Simulation summary

compound; space group; case; theory; result; lab value
intermetallic Ag9Zn2Al; P4/mmm, No. 123; neutral Ag-on-Zn antisite defect, 24-atom cell, from the pure elements; r2SCAN+D3(BJ)-ATM+SOC; formation energy 0.04 eV; -
intermetallic TaW4Mo; P-3m1, No. 164; neutral W monovacancy (next to 3 Ta and 5 W), 36-atom cell; r2SCAN; density of states within about 0.4 eV of the Fermi level 0.453 states/eV per atom; -
Mo3Ge2Si4; I4/mmm, No. 139; (101) slab, 9.6 Å film; BEEF-vdW; density of states within about 0.2 eV of the Fermi level 0.449 states/eV per atom; -
intermetallic AuPd2InSn2; -; (10-10)-oriented film, about 12 Å thick (on the ordered crystal's own axes), with Cu for the outermost Sn; PBEsol; density of states within about 0.2 eV of the Fermi level 0.404 states/eV per atom; -
lanthanum iron fluoride LaFeF6; Fm-3m, No. 225; -; GW (G₀W₀@r2SCAN); computed band gap 7.18 eV; -
ordered Hf0.25Zr0.5Ti0.25S2; -; 2D form; r2SCAN; "lattice constant a 3.622 Å; lattice constant b 12.53 Å; height between the outermost atoms 2.949 Å"; -
Y6Sb5Se; C2/m, No. 12; (010) slab, 12.8 Å film; HSE03; computed band gap 0.00 eV; -
strontium hafnium oxide; Cmcm, No. 63; substitutional Re impurity at the Sr site (8-fold site), 1 in 8; TASK; "net spin moment of the cell 3 μB; largest spin moment on one atom 2.823 μB"; -
ordered SrSe0.75Te0.25; I4/mmm, No. 139; -; PBEsol; bulk modulus 43 GPa; -
ordered Sc0.75Ga0.25N; C2/m, No. 12; -; r2SCAN; "lattice constant a 10.35 Å; lattice constant b 3.135 Å; lattice constant c 5.457 Å"; -
vanadium molybdenum boride V2MoB4; Immm, No. 71; (100) slab, 6.0 Å film; HSE12s; computed band gap 0.00 eV; -
chromium phosphorus tetrasulfide; C2/m, No. 12; -; r2SCAN+rVV10; "lattice constant a 10.86 Å; lattice constant b 7.265 Å; lattice constant c 6.138 Å; density 2.898 g/cm³; mean distance to the nearest neighbour 2.100 Å; β of the conventional cell 92.06 °"; "a = 10.857, b = 7.248, c = 6.142 Å (powder X-ray diffraction, on the paper's own axes); CrPS4 (C2): density = 2.88 g/cm³ (directly measured density)"